Simulation summary

orthorhombic PtCu$_{3}$ in Cmmm, orthorhombic
functional: OFR2
volume: 12 Å³/atom

trigonal CsNaCd$_{2}$Sb$_{2}$ in P-3m1, trigonal
functional: HSE
volume: 33 Å³/atom

monoclinic Ni$_{4}$MgSb in C2/m, monoclinic
functional: MACE-MPA-0 (machine-learned potential)
remark: doubtful
volume: 13 Å³/atom

CuPt-ordered Ga$_{0.5}$Al$_{0.5}$As
functional: mBEEF
volume: 23 Å³/atom

coloradoite (HgTe)
functional: PBEsol+D3(BJ)
volume: 33 Å³/atom
lab value: volume 33.85 Å³/atom (diffraction)

cubic ordered CoGa$_{0.5}$Al$_{0.5}$ in Fm-3m, cubic
functional: GGA-PBEsol
volume: 11 Å³/atom

trigonal PbCdSnTe$_{3}$ in P3m1, trigonal
functional: PET-OMAD-S (machine-learned potential)
volume: 30 Å³/atom

tetragonal SrHfO$_{3}$ in I4/mcm, tetragonal
functional: r²SCAN
volume: 14 Å³/atom

cubic Ti$_{6}$SiAs in Pm-3, cubic
functional: LAK
volume: 16 Å³/atom

TlSe-type In$_{0.5}$Ga$_{0.5}$Se in I4/mcm, tetragonal
functional: MS2
volume: 25 Å³/atom

orthorhombic Pt$_{2}$CuGa in Fmmm, orthorhombic
functional: vdW-DF3-opt2
volume: 14 Å³/atom

trigonal CaInAlGe$_{2}$ in P3m1, trigonal
functional: rev-vdW-DF2
volume: 24 Å³/atom

Cs2PbBr2ClI in I4mm
functional: GGA-PBEsol
volume: 44 Å³/atom

trigonal CsAu$_{3}$Te$_{2}$ in P-3m1, trigonal
functional: MACE-MPA-0 (machine-learned potential)
remark: doubtful: it relaxed to a cell whose proportions differ from the given one's by over 8%
volume: 39 Å³/atom

monoclinic CsRb$_{2}$NbSe$_{3}$Te in Cm, monoclinic
functional: GGA-PBEsol
volume: 38 Å³/atom

V5Al in Cmmm
functional: HSE
volume: 13 Å³/atom